Calculated properties

- CdS (#63), with the lattice vectors of MnS: r²SCAN bulk modulus 68 GPa [measured: unstrained CdS (wurtzite, P63mc): bulk modulus = 62 GPa (298 K)]
- Hg₂AsCl (#160): LDA bulk modulus 39 GPa
- Lu2CoAl8 (P4/mmm): PET-OMat-S (machine-learned potential) bulk modulus 88 GPa
- Mg2GeSiO6 (R3): r²SCAN bulk modulus 199 GPa
- RbLaSi2O6 (P4/mmm): MACE-MPA-0 (machine-learned potential) bulk modulus 198 GPa
- SnSi₂Ge₃ (#119): PBE bulk modulus 63 GPa
- KSrBr₃ (#127), with the lattice vectors of KSrCl₃: PBE bulk modulus 35 GPa
- marcasite-type RuSb₂: LDA bulk modulus 137 GPa
- TiHfCO (#160): SevenNet-l3i5 (machine-learned potential) bulk modulus 181 GPa
- NaAgAs (#194): PET-MAD-S 1.6 (machine-learned potential) bulk modulus 55 GPa
- Mg₃ZnO₄ (#166): PBEsol bulk modulus 167 GPa
- wurtzite BeS (P63mc): SevenNet-0 (machine-learned potential) bulk modulus 96 GPa [measured: BeS (F-43m): bulk modulus = 105 GPa]
- CsCl-type RuTi: PBEsol bulk modulus 235 GPa
- In₅TlBi₆ (#115): LDA bulk modulus 43 GPa
- Mn₃ZnSSe₃ (#6): PET-OMat-S (machine-learned potential) bulk modulus 52 GPa
- Cs₂SnI₆ double perovskite: revPBE bulk modulus 4 GPa